Simulation summary

Q: What does PBE give for Si5C3Ge2 (space group #119) (at 3 GPa)?
A: The V/N is 13.8 Å3/atom.

Q: What does PBE+D3(BJ) give for Hf2SSe3 (space group P3m1) (-0.5% biaxial strain in the (0001) plane)?
A: The V/N is 23.4 Å3/atom.

Task: estimate the PBE result for Co7Fe3 (space group #156).
Answer: V/N 11.1 Å3/atom

Q: What does MACE-MPA-0 (machine-learned potential) give for orthorhombic tridymite (SiO2) (space group #20) (-0.75% biaxial strain in the (001) plane)?
A: The V/N is 15.6 Å3/atom.
Experimentally, unstrained SiO2 (C2221) has a volume of 15.08 Å³/atom (diffraction).

Q: What does optB88-vdW give for ZrPtSe4 (space group #10) (at 6 GPa)?
A: The V/N is 21.3 Å3/atom.

Task: estimate the optB86b-vdW result for FeCoNi2 (space group #25).
Answer: V/N 10.8 Å3/atom

Q: What does vdW-DF-cx give for NaCl-type YSe (at 1 GPa)?
A: The V/N is 23.2 Å3/atom.
Measurements on YSe (Fm-3m) at ambient pressure find a volume of 23.19 Å³/atom (diffraction).

Q: What does rSCAN give for SrCu2S2 (space group #139)?
A: The V/N is 17.8 Å3/atom.

Q: What does SevenNet-0 (machine-learned potential) give for dolomite (CaMgC2O6)?
A: The V/N is 11.0 Å3/atom.
Experiment gives it a volume of 10.65 Å³/atom (diffraction).

Task: estimate the MACE-MPA-0 (machine-learned potential) result for HfVN2 (space group P3m1).
Answer: V/N 10.3 Å3/atom

Task: estimate the PBE+D3(BJ) result for 2H-WSSe.
Answer: V/N 18.6 Å3/atom

Q: What does PBE+D3(BJ) give for AlNbAs2Cl2 (space group #10)?
A: The V/N is 20.1 Å3/atom.

Task: estimate the GFN1-xTB (tight binding) result for rhombohedral graphite (C) (started as C2/m).
Answer: V/N 8.5 Å3/atom
As measured, it has a volume of 8.74 Å³/atom (diffraction).

Q: What does PET-OMAD-S (machine-learned potential) give for TlScS2 (space group #194) (-1% biaxial strain in the (0001) plane)?
A: The V/N is 21.8 Å3/atom.

Task: estimate the PBEsol result for Hf2MoN3 (space group #139).
Answer: V/N 10.9 Å3/atom

Q: What does PBE give for NbV2WSi8 (space group #47)?
A: The V/N is 13.5 Å3/atom.

Q: What does rigid-ion Morse (force field) give for monoclinic Gd2O3 (space group #12) (-2.4% biaxial strain in the (001) plane)?
A: The V/N is 14.3 Å3/atom.
Experiment gives unstrained Gd2O3 (Ia-3) a volume of 15.70 Å³/atom (diffraction).

Q: What does PET-OMat-S+D3(BJ) (machine-learned potential) give for anti-Ruddlesden-Popper Ba4Bi2O?
A: The V/N is 37.2 Å3/atom.

Task: estimate the PET-MAD-S 1.6 (machine-learned potential) result for AuInSe2 (space group P3m1).
Answer: V/N 28.1 Å3/atom

Q: What does SevenNet-l3i5 (machine-learned potential) give for HfW2TiO8 (space group #65) (+0.5% uniaxial strain along [001]) (remark: doubtful: it relaxed to a cell whose proportions differ from the given one's by over 8%)?
A: The V/N is 12.0 Å3/atom.

Q: What does Tersoff (force field) give for GeSi15 (space group #38)?
A: The V/N is 20.2 Å3/atom.

Task: estimate the SevenNet-l3i5+D3(BJ) (machine-learned potential) result for Cs2SnPbCl3Br3 (space group #6).
Answer: V/N 36.5 Å3/atom

Q: What does MACE-MPA-0 (machine-learned potential) give for IrPt2NiSi4 (space group #6) (at 4 GPa)?
A: The V/N is 14.1 Å3/atom.

Q: What does rev-vdW-DF2 give for PbGe2C (space group P3m1) (at 2 GPa)?
A: The V/N is 18.9 Å3/atom.